{"compound": "Ti2AlN", "space_group": "P63/mmc", "system": "-1.2% biaxial strain in the (0001) plane", "method": "PBEsol", "unit cell dimension a [Å]": 2.929, "unit-cell parameter c [Å]": 13.63, "theoretical density [g/cc]": 4.482, "mean nearest-neighbour distance [Å]": 2.242, "distance from aluminum to the closest atom in its first coordination shell [Å]": 2.812, "longest Al–X distance (X = first-shell neighbor) [Å]": 2.929, "experiment": "unstrained Ti2AlN (H phase, P63/mmc): a = 2.991, c = 13.619 Å; unstrained Ti2AlN (P63/mmc): density 4.31 g/cm³ (ceramic)"}
{"compound": "hexagonal close-packed elemental magnesium", "method": "PBEsol", "room-temperature resistivity [μΩ cm]": 3.7, "experiment": "resistivity 4.4 μΩ cm (bulk value)"}
{"compound": "WRuSi", "space_group": "F-43m", "method": "r2SCAN", "average volume per atom [Å3/atom]": 16.2}
{"compound": "AlSrSiH", "space_group": "P3m1", "system": "-2.25% biaxial strain in the (0001) plane", "method": "PBE0@PBE", "theoretical energy band gap [eV]": 1.77, "experiment": "unstrained AlSrSiH (P3m1): band gap 0.63 eV (powder, optical absorption)"}
{"compound": "MgGeN2", "space_group": "P3m1", "system": "+3% biaxial strain in the (0001) plane", "method": "r2SCAN", "remark": "doubtful: the gap is so narrow that the bands may be inverted", "electron band mass [m0]": 0.10}
{"compound": "V", "space_group": "Im-3m", "system": "at 12 GPa", "method": "PBEsol", "incompressibility [GPa]": 241, "experiment": "V (bcc, Im-3m) at ambient pressure: bulk modulus 161.9 GPa"}
{"compound": "copper tantalum selenide (Cu3TaSe4)", "space_group": "P-43m", "method": "PBEsol", "static ε_r": 7.7}
{"compound": "Rb4ClF3", "space_group": "Pm-3m", "method": "PBE", "incompressibility [GPa]": 20}